GGA-PBEsol gives Si2CN4 (Aea2) a length of lattice vector a of 5.508 Å, a length of lattice vector b of 14.01 Å, a c-axis lattice parameter of 4.874 Å, a mass per unit volume of 2.194 g/cm³, a mean nearest-neighbour (NN) spacing of 1.498 Å and a distance from silicon to the closest atom in its first coordination shell of 1.699 Å. In the lab, it shows a = 5.44, b = 13.58, c = 4.81 Å (powder, diffraction, on the paper's own axes).
rev-vdW-DF2 gives trigonal TiMoSTe3 (P3m1, trigonal) a length of lattice vector a of 3.532 Å, a c-axis lattice parameter of 13.48 Å, a mass per unit volume of 6.372 g/cm³ and a mean nearest-neighbour (NN) spacing of 2.641 Å.
PBE+U predicts that monoclinic Ca8VGe2O14 (C2, monoclinic) has a length of lattice vector a of 18.38 Å, a length of lattice vector b of 5.532 Å, a c-axis lattice parameter of 7.049 Å and a β (conventional cell) of 110.4 degrees.
DFT-LDA gives δ-tungsten mononitride a length of lattice vector a of 2.827 Å, a c-axis lattice parameter of 2.858 Å, a mass per unit volume of 16.61 g/cm³, a mean nearest-neighbour (NN) spacing of 2.169 Å, a distance from nitrogen to the closest atom in its first coordination shell of 2.169 Å and a longest center-to-vertex distance in the N coordination polyhedron of 2.169 Å. When it is measured, a = 2.893, c = 2.826 Å (delta, hexagonal) and the density is 15940 kg/m³ (hexagonal).
r2SCAN meta-GGA gives tetragonal lithium magnesium zirconium oxide Li2MgZrO4 (I-4m2, tetragonal) (-0.8% axial strain in the [001] direction) a length of lattice vector a of 4.214 Å, a c-axis lattice parameter of 8.883 Å, a mass per unit volume of 4.071 g/cm³, a mean nearest-neighbour (NN) spacing of 2.093 Å, a distance from lithium to the closest atom in its first coordination shell of 2.110 Å and a longest center-to-vertex distance in the Li coordination polyhedron of 2.336 Å.
GGA-PBE gives L10 MnGa (P4/mmm, tetragonal) (3 GPa) a length of lattice vector a of 2.691 Å, a c-axis lattice parameter of 3.620 Å, a mass per unit volume of 7.897 g/cm³ and a mean nearest-neighbour (NN) spacing of 2.626 Å.
GGA-PBEsol predicts that Mn3SSe2 (C2/m) (+3% biaxial strain in the (010) plane) has a length of lattice vector a of 6.545 Å, a length of lattice vector b of 10.86 Å, a c-axis lattice parameter of 3.776 Å, a mass per unit volume of 5.355 g/cm³, a mean nearest-neighbour (NN) spacing of 2.576 Å and a distance from sulfur to the closest atom in its first coordination shell of 2.521 Å.
GGA-PBEsol predicts that FeCo2 (P-6m2) (at 12 GPa) (remark: doubtful) has a length of lattice vector a of 2.409 Å, a c-axis lattice parameter of 11.54 Å, a mass per unit volume of 9.951 g/cm³, a mean nearest-neighbour (NN) spacing of 2.366 Å, a distance from cobalt to the closest atom in its first coordination shell of 2.354 Å and a longest center-to-vertex distance in the Co coordination polyhedron of 2.409 Å.
GGA-PBE predicts that hexagonal magnesium chromium germanide MgCr6Ge6 (P6/mmm, hexagonal) has a length of lattice vector a of 5.067 Å and a c-axis lattice parameter of 8.259 Å.
GGA-PBEsol gives orthorhombic La4Se3O4 (Amm2, orthorhombic) a length of lattice vector a of 8.409 Å, a length of lattice vector b of 4.074 Å, a c-axis lattice parameter of 13.10 Å, a mass per unit volume of 6.337 g/cm³ and a mean nearest-neighbour (NN) spacing of 2.458 Å. Measurements on it find a = 8.579, b = 4.094, c = 13.165 Å (298 K, diffraction, on the paper's own axes) and a density of 6.19 g/cm³ (single crystal, directly measured density).
GGA-PBEsol predicts that Li4Ag2ZnGe (R3m) (+0.75% uniaxial strain along [0001]) has a length of lattice vector a of 4.367 Å, a c-axis lattice parameter of 21.57 Å, a mass per unit volume of 5.333 g/cm³, a mean nearest-neighbour (NN) spacing of 2.656 Å, a distance from germanium to the closest atom in its first coordination shell of 2.666 Å and a longest center-to-vertex distance in the Ge coordination polyhedron of 2.699 Å.
GGA-PBE gives monoclinic tricalcium tungstate (P21/c, monoclinic) (+1.6% biaxial strain parallel to (001)) a length of lattice vector a of 5.671 Å, a length of lattice vector b of 5.959 Å, a c-axis lattice parameter of 9.754 Å, a mass per unit volume of 4.917 g/cm³, a mean nearest-neighbour (NN) spacing of 2.069 Å and a distance from oxygen to the closest atom in its first coordination shell of 1.945 Å. As measured, Ca3WO6 (P21/c) has a = 5.54, b = 5.79 Å (powder XRD, on the paper's own axes).
GGA-PBE gives purple plague (AuAl2) (Fm-3m) a length of lattice vector a of 6.068 Å, a mass per unit volume of 7.459 g/cm³ and a mean nearest-neighbour (NN) spacing of 2.628 Å. Measurements on it find a = 5.99 Å (C1 (fluorite or antifluorite type)) and a density of 7.5 g/cm³ (C1).
DFT-LDA predicts that monoclinic Ag-Cu-Au-Sn compound Ag2Cu3AuSn2 (Pm, monoclinic) (-1% biaxial strain parallel to (001)) has a length of lattice vector a of 4.902 Å, a length of lattice vector b of 4.413 Å, a c-axis lattice parameter of 5.757 Å, a mass per unit volume of 11.21 g/cm³, a mean nearest-neighbour (NN) spacing of 2.713 Å and a distance from copper to the closest atom in its first coordination shell of 2.666 Å.
r2SCAN meta-GGA gives tetragonal indium gallium antimonide InGa3Sb4 (P-4m2, tetragonal) (atomic ordering with Pmm2 symmetry) a length of lattice vector a of 4.408 Å, a c-axis lattice parameter of 12.51 Å, a mass per unit volume of 5.540 g/cm³ and a mean nearest-neighbour (NN) spacing of 2.686 Å.
PBE+D3(BJ) gives monoclinic PdTa2S2Se4 (C2/m, monoclinic) a length of lattice vector a of 12.06 Å, a length of lattice vector b of 3.315 Å, a c-axis lattice parameter of 10.40 Å, a mass per unit volume of 7.621 g/cm³, a mean nearest-neighbour (NN) spacing of 2.468 Å and a β (conventional cell) of 117.2 degrees.
GGA-PBE gives hexagonal hafnium nickel antimonide HfNi2Sb (P63/mmc, hexagonal) (+1.5% biaxial strain parallel to (11-20)) a length of lattice vector a of 4.249 Å, a c-axis lattice parameter of 8.392 Å, a mass per unit volume of 10.73 g/cm³, a mean nearest-neighbour (NN) spacing of 2.596 Å, a distance from hafnium to the closest atom in its first coordination shell of 2.731 Å and a longest center-to-vertex distance in the Hf coordination polyhedron of 3.263 Å.
r2SCAN meta-GGA gives tetragonal Rh-Pt-Ni-Al compound Rh3PtNi2Al6 (P4mm, tetragonal) (-1.5% biaxial strain parallel to (001)) a length of lattice vector a of 2.909 Å, a c-axis lattice parameter of 18.25 Å, a mass per unit volume of 8.422 g/cm³, a mean nearest-neighbour (NN) spacing of 2.537 Å, a distance from platinum to the closest atom in its first coordination shell of 2.660 Å and a longest center-to-vertex distance in the Pt coordination polyhedron of 3.226 Å.
GGA-PBE predicts that TiTaC (P3m1) has a length of lattice vector a of 3.083 Å, a c-axis lattice parameter of 4.927 Å, a mass per unit volume of 9.857 g/cm³ and a mean nearest-neighbour (NN) spacing of 2.156 Å.
DFT-LDA predicts that tetragonal cadmium zinc sulfide Cd6ZnS7 (I-4m2, tetragonal) (-1% biaxial strain parallel to (110)) has a length of lattice vector a of 4.033 Å, a c-axis lattice parameter of 39.76 Å, a mass per unit volume of 4.954 g/cm³, a mean nearest-neighbour (NN) spacing of 2.456 Å, a distance from cadmium to the closest atom in its first coordination shell of 2.489 Å and a longest center-to-vertex distance in the Cd coordination polyhedron of 2.492 Å.
GGA-PBE predicts that KScO2 (R-3m) (-0.8% biaxial strain in the (0001) plane) has a length of lattice vector a of 3.222 Å, a c-axis lattice parameter of 18.53 Å, a mass per unit volume of 3.469 g/cm³, a mean nearest-neighbour (NN) spacing of 2.302 Å, a distance from potassium to the closest atom in its first coordination shell of 2.723 Å and a longest center-to-vertex distance in the K coordination polyhedron of 2.723 Å. In experiments on unstrained KScO2 (α-NaFeO2 type, R-3m), a = 3.22, c = 18.3 Å (powder) and the density is 3.46 g/cm³ (powder).
GGA-PBE predicts that monoclinic Y2Al2GeSi (C2/m, monoclinic) (-1.5% biaxial strain parallel to (100)) has a length of lattice vector a of 15.45 Å, a length of lattice vector b of 3.975 Å, a c-axis lattice parameter of 10.24 Å, a mass per unit volume of 4.687 g/cm³, a mean nearest-neighbour (NN) spacing of 2.736 Å and a distance from silicon to the closest atom in its first coordination shell of 2.638 Å.
GGA-PBEsol predicts that hexagonal lanthanum trichloride (P63/m, hexagonal) (-1.6% biaxial strain parallel to (0001)) has a length of lattice vector a of 7.308 Å, a c-axis lattice parameter of 4.371 Å, a mass per unit volume of 4.029 g/cm³, a mean nearest-neighbour (NN) spacing of 2.891 Å, a distance from chlorine to the closest atom in its first coordination shell of 2.891 Å and a longest center-to-vertex distance in the Cl coordination polyhedron of 2.925 Å. When unstrained LaCl3 (P63/m) is measured, a = 7.478, c = 4.375 Å. When unstrained LaCl3 (hexagonal, P63/m) is measured, the density is 3.842 g/cm³ (293 K).
GGA-PBE gives monoclinic GeSi5N8 (Pm, monoclinic) (+3% axial strain in the [010] direction) a length of lattice vector a of 7.677 Å, a length of lattice vector b of 3.044 Å, a c-axis lattice parameter of 7.701 Å, a mass per unit volume of 3.455 g/cm³, a mean nearest-neighbour (NN) spacing of 1.753 Å and a distance from silicon to the closest atom in its first coordination shell of 1.727 Å.